Compound  Space group  Case  expt.  Theory  Remark  Result
CrB2  R-3m  -  CrB2 (P6/mmm): volume 7.82 Å³/atom (diffraction)  r²SCAN  -  volume per atom 7.7 Å³/atom
Ta2AlC MAX phase  P63/mmc  -  -  SevenNet-0 (machine-learned potential)  -  volume per atom 14.5 Å³/atom
tetragonal ordered InP0.5As0.5  I-42d  -  -  r²SCAN  -  directionally averaged hole effective mass (harmonic mean) 0.100 m₀
trigonal TiTaN2  P-3m1  -  -  PET-OMAD-S (machine-learned potential)  without LO-TO splitting  ω_max(Γ) 497 cm⁻¹
rhombohedral CaCoPH  R-3m  -  -  PBEsol  -  elastic constant C33 160.2 GPa; elastic constant C44 42.28 GPa; ν (Hill average) 0.353; polycrystalline longitudinal sound velocity 5.876 km/s; polycrystalline transverse sound velocity 2.801 km/s; ΘD (elastic) 389.0 K
monoclinic Ta3Nb3As3Sb2P  C2  at 2 GPa  -  PET-MAD-S 1.6 (machine-learned potential)  -  volume per atom 18.2 Å³/atom
rhombohedral CsKLuInCl6  R3  -  -  PBEsol  -  volume per atom 32.4 Å³/atom
trigonal BiGaWO6  P312  -  -  r²SCAN  -  direction-averaged optical dielectric constant 5.838; n∞ (orientational average) 2.416; ne − no 0.034
trigonal ordered NbS1.25Se0.75  P3m1  -  -  HSE06+D3(BJ)  -  bulk modulus B 62 GPa
tetragonal Sr2ZnS2F2  P-4m2  -  -  PBEsol  -  G_VRH 36.72 GPa; Young's modulus E in the Hill approximation 92.79 GPa; elastic constant C11 131.6 GPa; elastic constant C12 27.91 GPa; elastic constant C13 46.13 GPa
Zn2GeSiN4  I-42m  -1% uniaxial strain along [001]  -  AM05  -  E(ε) − E(0) 0.696 meV per atom; uniaxial stress (+ tensile, − compressive) -2.051 GPa
tetragonal NbNi6Cd  P4/mmm  -  -  HISS  -  DOS within ~0.2 eV of EF 0.300 states/eV per atom